Computed values

ordered TaSe1.5S0.5 (space group P-1); r2SCAN+rVV10; Fermi-level DOS including spin-orbit effects 0.51 per eV per atom
Sr4BiI5 (space group C2/m), Fe on Sr's site, site 4i at 0.5 0 0.76; r2SCAN+rVV10 with HSE06 band edges; E_ZPL (hole capture, initial charge -1) 1.32 eV; reorganisation energy λ for hole capture by a centre of charge -1 0.35 eV; mean phonon energy E_ph for capture of a hole by the -1 charge state 16 meV; Huang–Rhys factor (lower bound) for hole capture in the -1 charge state 21.9; classical activation barrier to radiationless hole capture at a centre of charge -1 0.67 eV; E_em (radiative h⁺ capture, initial charge -1) 0.97 eV
A15 V3Si (space group Pm-3n), (100) surface, ending in half a plane of V over V2Si; r2SCAN; electron work function 3.8 eV [experimental value: V3Si (A15 (beta-tungsten structure), Pm-3n): work function = 4.4 eV ((001) face, previous measurement quoted)]
ordered W0.5Mo0.5Se2 (space group P-6m2), antisite W on the Mo sublattice (W_Mo), in the growth that favours it most; r2SCAN+rVV10 with HSE06 band edges; energy of defect formation with the Fermi level at the gap centre 0.02 eV